Calculated properties

[MACE-MPA-0 (machine-learned potential)] trigonal Mg2SiO4 (space group No. 164): average volume per atom = 10.8 Å³/atom [expt.: Mg2SiO4 (Pnma): volume 10.37 Å³/atom (diffraction)]